First-principles data

PET-OMat-S (machine-learned potential) predicts that InGaGe (space group P63/mmc) (remark: doubtful: it relaxed to a cell whose proportions differ from the given one's by over 8%) has a formation energy of 0.11 eV/atom.
Measurements on unstrained RuSb2 (marcasite, Pnnm) find a band gap of 0.29 eV (single crystal, electrical resistivity). B3LYP gives marcasite-type ruthenium diantimonide (+2.4% biaxial strain in the (001) plane, other dimensions held) a calculated band gap of 1.07 eV.
PBE0 predicts that tetragonal HgZnSiSe$_{2}$S$_{2}$ (space group P-4, tetragonal) (+3% biaxial strain in the (110) plane, other dimensions held) has a calculated smallest direct gap of 2.871 eV.
DFT-PBEsol gives rhombohedral ordered Ba$_{2}$NCl$_{0.2}$Br$_{0.8}$ (space group R-3m, rhombohedral) a volume of 28.4 Å³/atom.